NbZrO4 (P-4m2), -1.5% biaxial strain in the (110) plane, other dimensions held; MACE-MPA-0 (machine-learned potential); energy relative to the unstrained cell: 7.148 meV/atom; mean in-plane stress, positive in tension: -7.022 GPa
ferroelectric LiTaO3, +0.5% biaxial strain in the (0001) plane; DFT-PBE; volume: 11 Å³/atom [observed: unstrained LiTaO3 (R3c): volume 10.57 Å³/atom (293 K, diffraction)]
BCT-ZnO; PBE+D3(BJ); formation energy: -1.4 eV/atom [observed: ZnO (hexagonal, P63mc): formation enthalpy -350.5 kJ/mol (298 K)]
1T-TaS2 (P-3m1), +1% uniaxial strain along [1-100]; r2SCAN+rVV10; lowest optical phonon at the zone centre (negative if imaginary): 220.8 cm⁻¹
NaAg2PS4 (P-42_1m, No. 113); DFT (LDA); volume: 21 Å³/atom
ordered Ga0.5Al0.5Sb (P-4m2, No. 115); DFT-PBE; density: 4.693 g/cm³; mean distance to the nearest neighbour: 2.694 Å; lattice constant a: 4.401 Å; lattice constant c: 6.215 Å; mean distance from the Sb site to its 4 nearest neighbours: 2.694 Å
Th2InH4 (I4/mcm, No. 140); WC+SOC; density of states within about 0.4 eV of the Fermi level: 0.306 states/eV per atom
ordered WS1.25Te0.75 (P3m1, No. 156), +1% uniaxial strain along [1-100]; vdW-DF-cx; energy relative to the unstrained cell: 0.647 meV/atom; uniaxial stress, positive in tension: 1.378 GPa
FeCoNi2 (Pmm2, No. 25); PET-OMat-S (machine-learned potential); volume: 11 Å³/atom
trigonal Te (P3121), -1.5% biaxial strain in the (0001) plane; PBEsol+D3; lowest optical phonon at the zone centre (negative if imaginary): 67.59 cm⁻¹
Ti4NbN5 (I4/mmm, No. 139); MACE-MPA-0 (machine-learned potential); volume: 10 Å³/atom
SiC (I-4m2, No. 119); GFN1-xTB (tight binding); density of states within about 0.2 eV of the Fermi level: 0.328 states/eV per atom